First-principles data

Mg3Sb2 (P-3m1), under biaxial strain of -1.5% in the (0001) plane by DFT-PBEsol -> lowest Γ-point phonon frequency excluding acoustic modes (imaginary reported as negative) 78.27 cm^-1
ordered In0.25Ga0.75Te0.5Se0.5 (P3m1) by vdW-DF-cx -> lowest Γ-point phonon frequency excluding acoustic modes (imaginary reported as negative) 18.14 cm^-1
spinel Na2MoO4, +2% (001) biaxial strain, out-of-plane dimension fixed by DFT-PBEsol -> lowest Γ-point phonon frequency excluding acoustic modes (imaginary reported as negative) 101.2 cm^-1, average electronic part of the relative permittivity 2.889, direction-averaged n(0) 1.700, optical anisotropy Δn (ne − no) -0.007 [experiment: unstrained Na2MoO4 (Fd-3m): refractive index = 1.714 (powder, at 589 nm, grain immersion)]
cubic WO3, under biaxial strain of +1.5% in the (001) plane by DFT-PBE -> lowest Γ-point phonon frequency excluding acoustic modes (imaginary reported as negative) -367.0 cm^-1
Sr2HfSnO6 (Fm-3m), with the lattice vectors of Sr2HfGeO6 by DFT-r2SCAN -> lowest Γ-point phonon frequency excluding acoustic modes (imaginary reported as negative) -206.0 cm^-1, average electronic part of the relative permittivity 3.850, direction-averaged n(0) 1.962, optical anisotropy Δn (ne − no) 0.000
H2HfTeO6 (R-3) by PET-MAD-S 1.6 (machine-learned potential) -> lowest Γ-point phonon frequency excluding acoustic modes (imaginary reported as negative) -1396 cm^-1
CaMnPBr (P4/mmm) by MACE-MPA-0 (machine-learned potential) (remark: not the ground state) -> lowest Γ-point phonon frequency excluding acoustic modes (imaginary reported as negative) 32.95 cm^-1
half-Heusler ZrCoSb (F-43m) by DFT (LDA) -> lowest Γ-point phonon frequency excluding acoustic modes (imaginary reported as negative) 213.2 cm^-1
W3NbGeSi7 (I4mm) by PET-OMAD-S (machine-learned potential) -> lowest Γ-point phonon frequency excluding acoustic modes (imaginary reported as negative) 130.7 cm^-1
SnSi3 (P3m1), +1.6% uniaxial strain along [11-20], other dimensions held by PET-OMAD-S (machine-learned potential) -> lowest Γ-point phonon frequency excluding acoustic modes (imaginary reported as negative) 66.29 cm^-1
Ti2CuAl (P4/mmm) by EAM (force field) -> lowest Γ-point phonon frequency excluding acoustic modes (imaginary reported as negative) 67.32 cm^-1
PtNiCu3 (P3m1) by PET-OMat-S (machine-learned potential) -> lowest Γ-point phonon frequency excluding acoustic modes (imaginary reported as negative) 72.95 cm^-1
Li2PdBr4 (P4/mmm) by PET-OMAD-S (machine-learned potential) -> lowest Γ-point phonon frequency excluding acoustic modes (imaginary reported as negative) -118.5 cm^-1
GaAl2As3 (P3m1) by DFT-PBE -> lowest Γ-point phonon frequency excluding acoustic modes (imaginary reported as negative) 60.54 cm^-1
Pt8GeSi7 (Pm) by SevenNet-0 (machine-learned potential) -> lowest Γ-point phonon frequency excluding acoustic modes (imaginary reported as negative) -28.22 cm^-1
RuIr (P4/mmm) by revPBE -> lowest Γ-point phonon frequency excluding acoustic modes (imaginary reported as negative) 137.4 cm^-1
gamma-CuBr (F-43m), under biaxial strain of -1% in the (111) plane by PET-MAD-S 1.6 (machine-learned potential) -> lowest Γ-point phonon frequency excluding acoustic modes (imaginary reported as negative) 139.5 cm^-1
Sr2N (R-3m) by DFT-PBEsol -> lowest Γ-point phonon frequency excluding acoustic modes (imaginary reported as negative) 100.9 cm^-1
IrPt3Ge4 (Pm) by PET-OMat-S (machine-learned potential) -> lowest Γ-point phonon frequency excluding acoustic modes (imaginary reported as negative) 46.73 cm^-1
BaSnO2S (P4/mmm) by SevenNet-0 (machine-learned potential) -> lowest Γ-point phonon frequency excluding acoustic modes (imaginary reported as negative) -109.3 cm^-1
NiAs-type RhBi (P63/mmc) by CHGNet 0.3.0 (machine-learned potential) -> lowest Γ-point phonon frequency excluding acoustic modes (imaginary reported as negative) 45.62 cm^-1
ordered PbS0.5Se0.5 (P4/nmm) by rVV10 -> lowest Γ-point phonon frequency excluding acoustic modes (imaginary reported as negative) 16.55 cm^-1
3R-MoSSe (R3m), uniaxial ε_[11-20] = +3%, ε⊥ = 0 by GFN1-xTB (tight binding) -> lowest Γ-point phonon frequency excluding acoustic modes (imaginary reported as negative) 161.0 cm^-1
wurtzite AlSb, applied [1-100]–[0001] shear of +3% by DFT-PBEsol -> lowest Γ-point phonon frequency excluding acoustic modes (imaginary reported as negative) 43.85 cm^-1